First-principles data

When NbP [P-6m2, #187] is calculated with PBE, the mean density of states in a window of roughly ±0.4 eV centred on EF is 0.301 states/eV per atom. We ran PBE+D3(BJ) on the (010) surface of monoclinic NaOH [P21/m] (10.1 Å film) and found that its ionization potential (IP) is 4.2 eV. We ran PBEsol on Ga2LuInO6 [R3] and found that its unit-cell edge length a is 5.384 Å, its unit-cell parameter c is 13.96 Å, its calculated density is 7.467 g/cm3, its mean nearest-neighbour distance is 2.009 Å, its avg. distance from Lu to its 6 NNs is 2.251 Å and its avg. distance from In to its 6 NNs is 2.173 Å. We ran HSE06 on a neutral missing Mg atom in ringwoodite (Mg2SiO4) (supercell of 56 atoms) and found that its calculated largest spacing between adjacent energy levels near the Fermi level is 5.487 eV, its calculated energy of the lowest unoccupied state relative to the highest occupied state is 0.000 eV, its net magnetic moment of the simulation cell (spin only) is 2 Bohr magnetons and its largest atomic spin magnetic moment is 0.223 Bohr magnetons. Experiment gives undoped Mg2SiO4 (forsterite, Pnma) a band gap of 8.7 eV (300 K, normal-incidence specular reflectance). When an ultrathin sheet of MgSn5O6 [Pm, #6] (1 ML) is calculated with HSE06@PBE (remark: doubtful), the ionization potential (IP) is 5.7 eV. We ran r2SCAN+SOC on ordered Ta0.5Nb0.5C [R-3m, #166] and found that its mean density of states in a window of roughly ±0.4 eV centred on EF is 0.324 states/eV per atom. We ran HSE06 on a (0 1 0)-oriented surface of PtPdSe4 [P21/c, #14] (11.8 Å thick film) and found that its ionization potential (IP) is 5.1 eV. When a (1 1 0)-oriented surface of InCo [Pm-3m, #221] (8.7 Å thick film) is calculated with PET-OMat-S (machine-learned potential), the surface energy per unit area is 1.0 J/m2. When a (11-20)-oriented surface of ordered Ga0.6Al0.4Sb [R3m, #160] (4.4 Å thick film) is calculated with LDA (remark: doubtful: it includes the strain energy of another functional's geometry), the surface energy per unit area is 0.6 J/m2. When a (10-10)-oriented surface of MnBi [P63/mmc, #194] (3.7 Å thick film) is calculated with PBEsol, the mean density of states in a window of roughly ±0.2 eV centred on EF is 0.496 states/eV per atom, the spin polarisation of the electronic states near the Fermi level is -42.58 % and the largest atomic spin magnetic moment is 3.516 Bohr magnetons. We ran PW91 on a (1 1 0)-oriented surface of β-HgS (12.5 Å thick film) (remark: doubtful: it includes the strain energy of another functional's geometry) and found that its surface energy per unit area is 0.2 J/m2. We ran PBE on a (10-10)-oriented surface of hcp Zn [P63/mmc, #194] (13.7 Å thick film) and found that its mean nearest-neighbour distance is 2.626 Å, its slab thickness between the outermost nuclei is 11.76 Å and its shortest nearest-neighbor distance is 2.626 Å. We ran MS2 on a (110)-oriented film of AlCu (ca. 8 Å thick) (remark: doubtful) and found that its mean density of states in a window of roughly ±0.2 eV centred on EF is 0.394 states/eV per atom. When I at the Br position in a sheet of AuBr (sublattice concentration 1/18) is calculated with HSE06 (remark: doubtful), the ionization potential (IP) is 5.9 eV. When Ge at the N position (site 5 of 6) in In2Ga3AlN6 [P3m1, #156] (x_Ge = 4.17%) is calculated with PBE+D3(BJ) (remark: doubtful), the net magnetic moment of the simulation cell (spin only) is 0.125 Bohr magnetons and the largest atomic spin magnetic moment is 0.033 Bohr magnetons. We ran r2SCAN+D3(BJ) on a (1 1 0)-oriented surface of TiMoN [I41md, #109] (4.4 Å thick film) and found that its surface energy per unit area is 3.3 J/m2. We ran PBEsol on a (10-10)-oriented surface of LiGaS2 [P-3m1, #164] (9.2 Å thick film) and found that its ionization potential (IP) is 6.3 eV. We ran PET-OMat-S+D3(BJ) (machine-learned potential) on an ultrathin sheet of ordered MoS1.5Se0.5 [Cm, #8] (4 layers thick) and found that its cleavage energy is 0.6 J/m2. We ran PBEsol on Ag4Sb4Se7S [R3m] and found that its unit-cell edge length a is 8.104 Å, its unit-cell parameter c is 18.98 Å, its calculated density is 6.937 g/cm3, its mean nearest-neighbour distance is 2.780 Å and its avg. distance from Ag to its 6 NNs is 2.785 Å. When a (1 1 0)-oriented surface of Hf2CN [P4/mmm, #123] (4.5 Å thick film) is calculated with PBE, the calculated band gap is 0.0 eV. When the (10-10) surface of NiAs-type NiBi [P63/mmc] (7.2 Å film) is calculated with LDA, the vacuum work function is 4.4 eV. When wolframite InTaO4 [P2/c, #13] is calculated with r2SCAN, the calculated largest spacing between adjacent energy levels near the Fermi level is 4.272 eV and the calculated energy of the lowest unoccupied state relative to the highest occupied state is 4.272 eV. We ran rVV10 on an ultrathin sheet of SnO [Pmn21, #31] (1 ML) and found that its ionization potential (IP) is 5.6 eV. As measured, SnO (P4/nmm) has an ionisation energy of 4.65 eV (film, p-type, measured in air, photoelectron spectroscopy in air). When the neutral O interstitial in WMoS2Se2 [P-6m2, #187] (supercell of 24 atoms) is calculated with PBE0@PBE, the calculated largest spacing between adjacent energy levels near the Fermi level is 1.882 eV and the calculated energy of the lowest unoccupied state relative to the highest occupied state is 1.882 eV. In experiments on WMoS2Se2 (alloy, P63/mmc), the optical gap is 1.74 eV (nanostructure, UV-Vis absorbance).